{"formula": "Ba2YNbO6", "sg": "Fm-3m", "case": "+1.5% uniaxial strain along [111], other dimensions held", "xc": "DFT-PBE", "lowest optical phonon at the zone centre (negative if imaginary) [cm⁻¹]": -82.09, "mean electronic relative permittivity": 4.798, "long-wavelength refractive index (mean over directions)": 2.190, "birefringence (extraordinary less ordinary index)": 0.003}
{"formula": "NiCo3Si8", "sg": "Cmmm", "case": "-1.6% biaxial strain in the (010) plane", "xc": "CHGNet 0.3.0 (machine-learned potential)", "volume [Å³/atom]": 12.8}
{"formula": "tetragonal ordered Mg₀.₅Zn₀.₅O", "sg": "P4/mmm, tetragonal", "case": "uniaxial strain ε = -1.5% along [100]", "xc": "DFT-PBEsol", "static permittivity": 15.7}
{"formula": "orthorhombic NiPdNa₃O₄", "sg": "Cmcm, orthorhombic", "xc": "PBE+U", "volume [Å³/atom]": 14.0}
{"formula": "BiNbO4", "sg": "I-4m2", "case": "at 20 GPa", "xc": "DFT-PBE", "volume [Å³/atom]": 14.4, "measured": "BiNbO4 (P-1) at ambient pressure: volume = 13.55 Å³/atom (diffraction)"}
{"formula": "Zn3SeTe2", "sg": "Cmc21", "case": "+4.5% biaxial strain in the (001) plane, other dimensions held", "xc": "Stillinger-Weber (force field)", "energy relative to the unstrained cell [meV/atom]": 47.48, "mean in-plane stress, positive in tension [GPa]": 5.889}
{"formula": "trigonal ordered HgS₀.₅Te₀.₅", "sg": "P3m1, trigonal", "xc": "SCAN", "energy of formation [eV/atom]": -0.12}
{"formula": "ordered InSe₀.₅S₀.₅", "case": "2D form", "xc": "revPBE+D3(BJ)", "remark": "doubtful", "ionization energy [eV]": 6.26}